Computed values

- tetragonal BaWO4: r2SCAN+D3 (remark: without LO-TO splitting) top zone-centre optical mode 940 1/cm [experiment: highest zone-centre phonon = 926 cm⁻¹ (scheelite, single crystal, 300 K, Raman scattering)]
- ceria (CeO2): SCAN (remark: without LO-TO splitting) top zone-centre optical mode 431 1/cm [experiment: highest zone-centre phonon = 464 cm⁻¹ (cubic fluorite, ceramic, 300 K, Raman scattering)]
- rock-salt NaF: rev-vdW-DF2 (remark: without LO-TO splitting) top zone-centre optical mode 246 1/cm [experiment: highest zone-centre phonon = 250.5 cm⁻¹]